DFT results

When ZnRhSi2 (P4/nmm) (+4.5% uniaxial strain along [010]) is calculated with LDA, the mean atomic volume is 14.1 Å³ per atom.

When CsNa2AgO2 (I4/mmm) is calculated with r2SCAN (remark: doubtful), the me* is 0.62 m0.

We ran GW (G0W0 from r2SCAN) on CsGeSbI6 (P312) and found that its calculated Eg^dir is 3.766 eV.

When Li6Bi2SC4O16 (Fd-3) is calculated with PBEsol (remark: without LO-TO splitting), the highest Γ-point phonon frequency is 1416 cm⁻¹.

When Cs2TaOCl5 (I4mm) is calculated with HSE06, the mean atomic volume is 31.7 Å³ per atom.

We ran SevenNet-0 (machine-learned potential) on NiCu6Zn (P4/mmm) (+0.75% biaxial strain in the (001) plane) and found that its mean atomic volume is 12.0 Å³ per atom.

We ran r2SCAN on La2ScLuO6 (Pm) (remark: doubtful: it includes the strain energy of another functional's geometry) and found that its E_f is -3.75 eV per atom.

When TaPd (P4/nmm) (-1.5% biaxial strain in the (001) plane) is calculated with r2SCAN, the density of electronic states g(E) within roughly 0.2 eV on either side of the Fermi level is 0.500 states/eV per atom, the Fermi-surface average of vF is 4.817 10⁵ m/s, the E_strain is 7.035 meV per atom and the average in-plane stress (tensile positive) is -4.377 GPa.

When CdZn4Se5 (I-4m2) is calculated with r2SCAN, the calculated Eg^dir is 1.590 eV. Measurements on Cd0.2Zn0.8Se (alloy, zincblende, F-43m) find a band gap of 2.37 eV (film, 300 K, spectroscopic ellipsometry).

When YNaSn2S4 (P2/m) is calculated with SevenNet-l3i5 (machine-learned potential), the Hill shear modulus is 23.47 GPa, the E_VRH is 60.86 GPa, the isotropic Poisson ratio (VRH) is 0.296, the speed of sound (longitudinal, polycrystalline) is 4.440 km s⁻¹, the speed of sound (shear waves, polycrystal) is 2.389 km s⁻¹ and the θD from the mean sound velocity is 274.9 K.

When Ta4C3P (R-3m) is calculated with PBEsol (remark: without LO-TO splitting), the highest Γ-point phonon frequency is 671 cm⁻¹.

When Pb7SSe4Te2 (R-3m) is calculated with BEEF-vdW (remark: doubtful), the directionally averaged hole effective mass (harmonic mean) is 0.142 m0.

When VPt4Se8Te2 (P3m1) is calculated with PBEsol+DMFT, the largest local d moment surviving at long times in the paramagnet is 1.848 μ_B, the largest instantaneous d-shell magnetic moment is 2.419 μ_B and the quasiparticle mass renormalization is 2.650.

When Rh8Ag (I4/mmm) is calculated with SevenNet-0 (machine-learned potential) (remark: doubtful: it relaxed to a cell whose proportions differ from the given one's by over 8%; without LO-TO splitting), the highest Γ-point phonon frequency is 223 cm⁻¹.

When CuSiF6 (P-1) is calculated with SevenNet-l3i5 (machine-learned potential), the E_f is -2.54 eV per atom.

We ran HSE06 on Co2FeNi3 (P4/mmm) and found that its calculated bandgap is 0.00 eV.